Computed values

PBEsol gives V2MoMn (Pmma) a ΔEf of -0.2 eV per atom. HSE06 gives a silver atom occupying a platinum lattice site in Y4PtIn3 (P4/mmm) (1 in 4) (remark: doubtful) a substitutional energy of 1.8 eV. r²SCAN+D3(BJ) predicts that a 2D sheet of ordered Sn0.6Ge0.4Se2 (C2/m) (1 layer) has a VBM depth below vacuum of 6.1 eV. HSE06 gives the (100) surface plane of InTaO4 (Cmmm) (16.9 Å film) a mean distance to the closest neighbouring atom of 1.961 Å, a distance between the top and bottom atomic planes of the slab of 16.49 Å and a minimum interatomic distance of 1.814 Å. PBEsol gives a calcium atom occupying a magnesium lattice site in MgY2Rh (P4/mmm) (1 in 8) a substitutional energy of 0.7 eV. r²SCAN+SOC predicts that a neutral vacant carbon site (site 4 of 4) in Ti5NbAl2C4 (P3m1) (48-atom cell, from the pure elements) (remark: doubtful: it includes the strain energy of another functional's geometry) has a formation energy E_f of 2.7 eV. PBEsol gives neutral copper on the lanthanum site in Ca2LaCu (P4mm) (32-atom cell) a mean density of states in a window of roughly ±0.4 eV centred on EF of 1.074 states/eV per atom. r²SCAN+D3(BJ)-ATM gives TaTi2O6 (P4_2/mnm) a magnetization M of 0.1 μB/atom. SCAN+rVV10 predicts that a (110)-oriented slab of MgYAuCu (about 7 Å thick) (remark: doubtful) has a mean density of states in a window of roughly ±0.2 eV centred on EF of 0.461 states/eV per atom. r2SCAN gives the (100) surface plane of Mg5La2Sc (I4/mmm) (5.0 Å film) a mean distance to the closest neighbouring atom of 3.041 Å and a minimum interatomic distance of 2.931 Å. PBEsol predicts that a neutral vacant gallium site in ordered Ga0.2Al0.8N (Cm) (50-atom cell) has a net spin magnetisation per cell of 3 μB and a maximum spin magnetic moment on a single atom of 0.490 μB. HSEsol gives B19 VPt (Pmma) a volume of 14 Å^3/atom. In experiments on VPt (P4/mmm), the volume is 14.08 Å³/atom (diffraction). MACE-MPA-0 (machine-learned potential) predicts that a tin atom occupying a titanium lattice site (site 1 of 2) in HfTi2VN4 (P4mm) (1 in 8) has a substitutional energy of 6.2 eV. r2SCAN gives Ag6Au (Fmmm) a volume of 17 Å^3/atom. r2SCAN predicts that a neutral vacant palladium site in BaPdBiSb (P2_1/m) (32-atom cell) has a mean density of states in a window of roughly ±0.4 eV centred on EF of 0.398 states/eV per atom. HSE06 predicts that a (001)-oriented slab of YAgS2 (about 12 Å thick (on the ordered crystal's own axes), with Te for the outermost S) has a VBM depth below vacuum of 6.1 eV. r²SCAN+D3(BJ) gives the (010) surface plane of CaBiO3 (P2_1/c) (9.0 Å film) a VBM depth below vacuum of 5.7 eV. PBEsol gives Cu3AgPb2Te6 (P1) a volume of 30 Å^3/atom. N12 gives the (100) surface plane of RbTl2F7 (Cmmm) (3.4 Å film) a calculated smallest direct gap of 2.293 eV. r2SCAN gives the (100) surface plane of TiPd2Au4 (C2/m) (9.0 Å film) a mean density of states in a window of roughly ±0.2 eV centred on EF of 0.548 states/eV per atom. rigid-ion Morse (force field) predicts that BaSrMg4Ti4O14 (Cm) has a polycrystalline transverse sound velocity of 3.707 km/s and a θD from elastic constants of 540.8 K. r2SCAN gives the (001) surface plane of Ta2Al (I4_1/amd) (19.4 Å film) a surface formation energy of 2.3 J m-2. r2SCAN gives a neutral vacant oxygen site (site 5 of 6) in Zn3InFeO6 (R3m) (33-atom cell) (remark: not the ground state) a mean density of states in a window of roughly ±0.4 eV centred on EF of 0.176 states/eV per atom, a spin polarization near the Fermi level of 42.12 %, a net spin magnetisation per cell of 14.5 μB and a maximum spin magnetic moment on a single atom of 4.063 μB. PBEsol predicts that the (100) surface plane of Zr2TaSi2 (P4/mbm) (6.8 Å film) has a work function φ of 3.8 eV.